{"formula": "CsRbO6Br2", "sg": "R3m", "xc": "PBEsol+D3(BJ)", "calculated E_gap [eV]": 3.98}
{"formula": "LaPb3", "sg": "Pm-3m", "xc": "LDA", "calculated E_gap [eV]": 0.00, "experiment": "band gap = 0 eV (Cu3Au type, a metal, no gap)"}
{"formula": "MoSi2C3", "sg": "P3m1", "xc": "r2SCAN+SOC", "calculated E_gap [eV]": 0.00}
{"formula": "diamond cubic Si", "case": "under 8 GPa", "xc": "GW (G0W0@PBE)", "calculated E_gap [eV]": 0.93, "experiment": "Si (diamond cubic, Fd-3m) at ambient pressure: band gap = 1.12 eV (300 K, absorptance spectroscopy with Tauc analysis)"}